Q: What does PBEsol give for MgS (Fm-3m) (constrained to the MgSe lattice)?
A: The bulk modulus K is 40 GPa.
Experimentally, MgS (Fm-3m) has a bulk modulus of 78.9 GPa (powder, high-pressure equation of state).

Q: What does PBEsol+D3(BJ) give for LaB6 (Pm-3m)?
A: The atomic volume is 9.9 Å³ per atom.
Experiment gives it a volume of 10.26 Å³/atom (diffraction).